{"formula": "orthorhombic SbNbS₄", "sg": "Cmmm, orthorhombic", "xc": "SevenNet-0 (machine-learned potential)", "remark": "without LO-TO splitting", "top zone-centre optical mode [cm-1]": 353}
{"formula": "rutile (TiO₂)", "xc": "PET-OMat-S+D3(BJ) (machine-learned potential)", "mean atomic volume [Å^3/atom]": 10.5, "experiment": "volume 10.39 Å³/atom (300 K, diffraction)"}